First-principles data

Q: What does r2SCAN meta-GGA give for Sr2Pd3O8 [R-3m]?
A: The a-axis lattice thermal conductivity at room temperature (r2SCAN, phonon BTE) is 21.18 W m⁻¹ K⁻¹, the r2SCAN lattice thermal conductivity κ_L in the b direction at room temperature from the phonon Boltzmann equation is 21.18 W m⁻¹ K⁻¹, the lattice contribution to the c-axis thermal conductivity at room temperature from Boltzmann transport theory at the r2SCAN level is 15.14 W m⁻¹ K⁻¹, the phonon mean free path at 50% cumulative lattice thermal conductivity at room temperature (BTE, r2SCAN) is 71.9 nm, the κ_L (avg., isotopically pure, 300 K, r2SCAN-BTE) is 19.52 W m⁻¹ K⁻¹ and the proportion of heat-carrying phonon scattering due to four-phonon interactions in an r2SCAN BTE calculation at room temperature is 2.9 %.

Q: What does r2SCAN meta-GGA give for beta-germanium nitride [P63/m]?
A: The a-axis lattice thermal conductivity at room temperature (r2SCAN, phonon BTE) is 38.96 W m⁻¹ K⁻¹, the r2SCAN lattice thermal conductivity κ_L in the b direction at room temperature from the phonon Boltzmann equation is 38.96 W m⁻¹ K⁻¹, the lattice contribution to the c-axis thermal conductivity at room temperature from Boltzmann transport theory at the r2SCAN level is 104.31 W m⁻¹ K⁻¹, the phonon mean free path at 50% cumulative lattice thermal conductivity at room temperature (BTE, r2SCAN) is 92.0 nm, the κ_L (avg., isotopically pure, 300 K, r2SCAN-BTE) is 70.32 W m⁻¹ K⁻¹ and the proportion of heat-carrying phonon scattering due to four-phonon interactions in an r2SCAN BTE calculation at room temperature is 6.0 %.

Task: estimate the r2SCAN meta-GGA result for ZnBeGe2N4 [I-4].
Answer: a-axis lattice thermal conductivity at room temperature (r2SCAN, phonon BTE) 47.41 W m⁻¹ K⁻¹, r2SCAN lattice thermal conductivity κ_L in the b direction at room temperature from the phonon Boltzmann equation 47.41 W m⁻¹ K⁻¹, lattice contribution to the c-axis thermal conductivity at room temperature from Boltzmann transport theory at the r2SCAN level 57.75 W m⁻¹ K⁻¹, phonon mean free path at 50% cumulative lattice thermal conductivity at room temperature (BTE, r2SCAN) 203.5 nm, κ_L (avg., isotopically pure, 300 K, r2SCAN-BTE) 60.06 W m⁻¹ K⁻¹ and proportion of heat-carrying phonon scattering due to four-phonon interactions in an r2SCAN BTE calculation at room temperature 2.2 %

Q: What does r2SCAN meta-GGA give for PdGe2O6 [Pbcn]?
A: The a-axis lattice thermal conductivity at room temperature (r2SCAN, phonon BTE) is 22.63 W m⁻¹ K⁻¹, the r2SCAN lattice thermal conductivity κ_L in the b direction at room temperature from the phonon Boltzmann equation is 27.96 W m⁻¹ K⁻¹, the lattice contribution to the c-axis thermal conductivity at room temperature from Boltzmann transport theory at the r2SCAN level is 29.72 W m⁻¹ K⁻¹, the phonon mean free path at 50% cumulative lattice thermal conductivity at room temperature (BTE, r2SCAN) is 118.7 nm, the κ_L (avg., isotopically pure, 300 K, r2SCAN-BTE) is 27.69 W m⁻¹ K⁻¹ and the proportion of heat-carrying phonon scattering due to four-phonon interactions in an r2SCAN BTE calculation at room temperature is 1.7 %.

Q: What does r2SCAN+rVV10 give for BaPdS2 [Cmcm]?
A: The a-axis lattice thermal conductivity at room temperature (r2SCAN, phonon BTE) is 1.89 W m⁻¹ K⁻¹, the r2SCAN lattice thermal conductivity κ_L in the b direction at room temperature from the phonon Boltzmann equation is 1.91 W m⁻¹ K⁻¹, the lattice contribution to the c-axis thermal conductivity at room temperature from Boltzmann transport theory at the r2SCAN level is 2.91 W m⁻¹ K⁻¹, the phonon mean free path at 50% cumulative lattice thermal conductivity at room temperature (BTE, r2SCAN) is 8.8 nm, the κ_L (avg., isotopically pure, 300 K, r2SCAN-BTE) is 2.26 W m⁻¹ K⁻¹ and the proportion of heat-carrying phonon scattering due to four-phonon interactions in an r2SCAN BTE calculation at room temperature is 17.6 %.

Task: estimate the r2SCAN+rVV10 result for GaGe2SbTe6 [P-31c].
Answer: a-axis lattice thermal conductivity at room temperature (r2SCAN, phonon BTE) 1.70 W m⁻¹ K⁻¹, r2SCAN lattice thermal conductivity κ_L in the b direction at room temperature from the phonon Boltzmann equation 1.70 W m⁻¹ K⁻¹, lattice contribution to the c-axis thermal conductivity at room temperature from Boltzmann transport theory at the r2SCAN level 0.73 W m⁻¹ K⁻¹, phonon mean free path at 50% cumulative lattice thermal conductivity at room temperature (BTE, r2SCAN) 37.1 nm, κ_L (avg., isotopically pure, 300 K, r2SCAN-BTE) 1.38 W m⁻¹ K⁻¹ and proportion of heat-carrying phonon scattering due to four-phonon interactions in an r2SCAN BTE calculation at room temperature 5.0 %

Task: estimate the r2SCAN meta-GGA result for β-lithium orthotantalate.
Answer: a-axis lattice thermal conductivity at room temperature (r2SCAN, phonon BTE) 2.88 W m⁻¹ K⁻¹, r2SCAN lattice thermal conductivity κ_L in the b direction at room temperature from the phonon Boltzmann equation 2.89 W m⁻¹ K⁻¹, lattice contribution to the c-axis thermal conductivity at room temperature from Boltzmann transport theory at the r2SCAN level 3.07 W m⁻¹ K⁻¹, phonon mean free path at 50% cumulative lattice thermal conductivity at room temperature (BTE, r2SCAN) 28.3 nm, κ_L (avg., isotopically pure, 300 K, r2SCAN-BTE) 2.96 W m⁻¹ K⁻¹ and 4-phonon to total scattering rate ratio τ_4ph⁻¹/τ_tot⁻¹ for heat-carrying modes at room temperature (r2SCAN) 7 %

Task: estimate the r2SCAN+rVV10 result for ZnCoS2 [P-4m2] (remark: without scattering by spins).
Answer: a-axis lattice thermal conductivity at room temperature (r2SCAN, phonon BTE) 37.13 W m⁻¹ K⁻¹, r2SCAN lattice thermal conductivity κ_L in the b direction at room temperature from the phonon Boltzmann equation 37.13 W m⁻¹ K⁻¹, lattice contribution to the c-axis thermal conductivity at room temperature from Boltzmann transport theory at the r2SCAN level 32.87 W m⁻¹ K⁻¹, κ_L (avg., isotopically pure, 300 K, r2SCAN-BTE) 38.58 W m⁻¹ K⁻¹ and largest eigenvalue of κ_lat (r2SCAN, phonon BTE, T = 300 K) 37.13 W m⁻¹ K⁻¹

In experiments on Y2Si2O7 (C2/m), the thermal conductivity is 6.5 W/(m K) (polycrystal, 295 K, TDTR on single grains) and the thermal conductivity is 6.3 W/(m K) (polycrystal, 295 K, steady-state thermoreflectance).
Q: What does r2SCAN meta-GGA give for γ-yttrium disilicate [P21/c]?
A: The a-axis lattice thermal conductivity at room temperature (r2SCAN, phonon BTE) is 5.55 W m⁻¹ K⁻¹, the r2SCAN lattice thermal conductivity κ_L in the b direction at room temperature from the phonon Boltzmann equation is 5.71 W m⁻¹ K⁻¹, the lattice contribution to the c-axis thermal conductivity at room temperature from Boltzmann transport theory at the r2SCAN level is 6.16 W m⁻¹ K⁻¹, the phonon mean free path at 50% cumulative lattice thermal conductivity at room temperature (BTE, r2SCAN) is 33.4 nm, the κ_L (avg., isotopically pure, 300 K, r2SCAN-BTE) is 5.86 W m⁻¹ K⁻¹ and the proportion of heat-carrying phonon scattering due to four-phonon interactions in an r2SCAN BTE calculation at room temperature is 13.1 %.

Q: What does r2SCAN+rVV10 give for boron monosulfide [C2/m]?
A: The a-axis lattice thermal conductivity at room temperature (r2SCAN, phonon BTE) is 28.65 W m⁻¹ K⁻¹, the r2SCAN lattice thermal conductivity κ_L in the b direction at room temperature from the phonon Boltzmann equation is 204.04 W m⁻¹ K⁻¹, the lattice contribution to the c-axis thermal conductivity at room temperature from Boltzmann transport theory at the r2SCAN level is 50.21 W m⁻¹ K⁻¹, the phonon mean free path at 50% cumulative lattice thermal conductivity at room temperature (BTE, r2SCAN) is 237.2 nm, the κ_L (avg., isotopically pure, 300 K, r2SCAN-BTE) is 113.14 W m⁻¹ K⁻¹ and the proportion of heat-carrying phonon scattering due to four-phonon interactions in an r2SCAN BTE calculation at room temperature is 1.8 %.

Experimentally, Ca2GeO4 (cunyite, Pnma) has a thermal conductivity of 0.03 W/(cm K) (298 K, Cr4+-doped laser crystal).
Q: What does r2SCAN meta-GGA give for calcium orthogermanate [Pnma]?
A: The a-axis lattice thermal conductivity at room temperature (r2SCAN, phonon BTE) is 5.14 W m⁻¹ K⁻¹, the r2SCAN lattice thermal conductivity κ_L in the b direction at room temperature from the phonon Boltzmann equation is 7.97 W m⁻¹ K⁻¹, the lattice contribution to the c-axis thermal conductivity at room temperature from Boltzmann transport theory at the r2SCAN level is 8.07 W m⁻¹ K⁻¹, the phonon mean free path at 50% cumulative lattice thermal conductivity at room temperature (BTE, r2SCAN) is 48.4 nm, the κ_L (avg., isotopically pure, 300 K, r2SCAN-BTE) is 7.18 W m⁻¹ K⁻¹ and the proportion of heat-carrying phonon scattering due to four-phonon interactions in an r2SCAN BTE calculation at room temperature is 3.2 %.

Task: estimate the r2SCAN meta-GGA result for HfWRe2N6 [Cmcm].
Answer: a-axis lattice thermal conductivity at room temperature (r2SCAN, phonon BTE) 45.86 W m⁻¹ K⁻¹, r2SCAN lattice thermal conductivity κ_L in the b direction at room temperature from the phonon Boltzmann equation 41.69 W m⁻¹ K⁻¹, lattice contribution to the c-axis thermal conductivity at room temperature from Boltzmann transport theory at the r2SCAN level 11.00 W m⁻¹ K⁻¹, phonon mean free path at 50% cumulative lattice thermal conductivity at room temperature (BTE, r2SCAN) 73.7 nm, κ_L (avg., isotopically pure, 300 K, r2SCAN-BTE) 34.17 W m⁻¹ K⁻¹ and proportion of heat-carrying phonon scattering due to four-phonon interactions in an r2SCAN BTE calculation at room temperature 4.0 %